Simulation summary

PBE0 predicts that YLuF6 (space group P2/m) has a calculated smallest direct gap of 10.45 eV. hybrid DFT (HSE06) predicts that YPaO4 (space group I41/amd, tetragonal) (+3% biaxial strain in the (001) plane) has a calculated smallest direct gap of 4.362 eV. mBJ predicts that Sc2InN3 (space group Immm, orthorhombic) (-2.4% biaxial strain in the (001) plane) has a calculated smallest direct gap of 2.431 eV. DFT (LDA) predicts that NaSbTe2 (space group R-3m, rhombohedral) has a calculated smallest direct gap of 1.008 eV. Experiment gives NaSbTe2 (alloy, Fm-3m) a band gap of 0.47 eV. GW (G0W0 from LDA) gives HfSnO4 (space group P-4m2, tetragonal) a calculated smallest direct gap of 3.556 eV. HSE06@PBE gives TaNbO5 (space group Pmc21, orthorhombic) a calculated smallest direct gap of 4.548 eV. DFT-PBEsol gives NaBiS2 (space group I41/amd, tetragonal) (-1% biaxial strain in the (001) plane) a calculated smallest direct gap of 0.883 eV. In the lab, NaBiS2 (alloy, Fm-3m) shows a band gap of 1.4 eV (nanostructure, optical absorption). DFT (LDA) predicts that CaF2 (space group P42/mnm, tetragonal) has a calculated smallest direct gap of 6.768 eV. In experiments on CaF2 (fluorite, Fm-3m), the smallest direct gap is 11.7 eV (single crystal, Γ15-Γ1 interband transition, above exciton peak, reflection spectra).